DFT results

| formula | symmetry | system | method | remark | result | observed |
|---|---|---|---|---|---|---|
| B20-type RhGe | - | (001) face, film thickness 9.7 Å | DFT (PBE) | - | computed band gap 0.00 eV | bulk RhGe (P213): band gap = 0 eV (a metal, no gap) |
| MgCdSe2 | P3m1 | - | DFT (PBE) | - | ΔH_f -0.94 eV atom⁻¹ | - |
| 2H-SiC | P63mc | (10-10) surface, 10.7 Å film, hydrogen-capped | HSE06@PBE | - | computed band gap 3.74 eV | bulk SiC (2H, P63mc): band gap = 3.33 eV |
| ZnCd4MgS6 | P3m1 | silver-for-cadmium substitution (Ag_Cd) (site 3 of 4), 1 out of 16 | DFT (PBEsol) | doubtful: the moment doesn't fit the electron count, so bands are partly filled on this k-mesh | net magnetic moment of the simulation cell (spin only) 0.547 μ_B; largest local spin magnetic moment μ_spin 0.108 μ_B | - |
| rock-salt GaN | Fm-3m | - | PET-OMat-S (machine-learned potential) | - | average volume per atom 9.8 Å3/atom | GaN (P63mc): volume = 11.52 Å³/atom (diffraction) |
| ordered Ge0.25Si0.75O2 | P2/m | - | DFT (PBE) | - | a-axis lattice constant 4.295 Å; lattice constant b 2.745 Å; unit-cell edge length c 8.616 Å | - |
| Bi4SeTe5 | Pm | sheet, 2 layers | PBE+D3(BJ) | - | mean distance to the closest neighbouring atom 3.032 Å; vertical height h between the lowest and highest atoms 17.69 Å; mean interlayer distance 10.08 Å | - |
| CuPt-ordered InAlP2 | R3m | (11-20) surface, 8.0 Å film | LAK | - | E_vac − E_VBM 5.93 eV | - |
| Ga3PAs2 | P6_3mc | - | PET-MAD-S 1.6+D3(BJ) (machine-learned potential) | - | average volume per atom 21.6 Å3/atom | - |
| Al6Ni5Pd | C2/m | (001) face, film thickness 18.4 Å | DFT (PBEsol) | - | work function φ 4.78 eV | - |
| beta-GaSe | - | ultrathin sheet, 1L nanosheet | PET-OMAD-S+D3(BJ) (machine-learned potential) | - | ΔH_f -0.43 eV atom⁻¹ | - |
| ZnMgY4S8 | F-43m | - | PET-OMat-S+D3(BJ) (machine-learned potential) | - | ΔH_f -1.91 eV atom⁻¹ | - |